DFT results

r²SCAN gives TlScPo₂ in R3̄m a volume per atom of 34.1 Å3/atom.
PBEsol, for the best-conducting or the mean polarisation gives Ca2PdSiC6 in P-6m2 (wavelength: 633, thickness: 10) (remark: above a zero of ε1 at 2.73 eV that is too damped to count) a first plasmon energy Ep (best-conducting or mean polarisation) of 18.66 eV.
r²SCAN gives AgBa₂H₆ in Fm3̄m (remark: the magnetic order is undecided) a net magnetic moment μ of 0.03 Bohr magnetons per atom.
G0W0 from r2SCAN (with r2SCAN's spin-orbit coupling added) predicts that Zn₂Ca₃As₂H₄ in R3̄m has a calculated direct QP gap (G₀W₀+SOC) of 2.09 eV and a calculated Eg,dir − Eg (G0W0+SOC) of 0.54 eV.
DD-r2SCANH with spin-orbit coupling predicts that WTiK₂O₆ in R3m has a DD-r²SCANH direct–fundamental gap difference Eg,dir − Eg of 0.00 eV.
r2SCAN+rVV10 predicts that PtBa in Cmcm has a net magnetic moment μ of 0.00 Bohr magnetons per atom.
r²SCAN gives KTl2BS3 in Cm a volume per atom of 27.0 Å3/atom.
rev-vdW-DF2 predicts that ZrSBr in Pmmn has a net magnetic moment μ of 0.00 Bohr magnetons per atom.
G0W0 with spin-orbit coupling predicts that bismuth thioiodide in Pmmn has a calculated band gap Eg of 1.66 eV. Experiment gives BiSI (Pnma) a band gap of 1.63 eV (band-edge photoluminescence peak at room temperature).
r2SCAN with independent particles and HSE06's gap, at 589 nm predicts that HfBaN₂ in P4/nmm has a birefringence at 589 nm (if below the direct band gap) of 0.066 and a real part of the refractive index at 589 nm (provided the direct gap exceeds the photon energy) of 2.69.
r²SCAN predicts that ZrVSb in P-3m1 has a volume per atom of 19.5 Å3/atom.
r²SCAN gives GdAgTe₂ in P3m1 a volume per atom of 32.3 Å3/atom.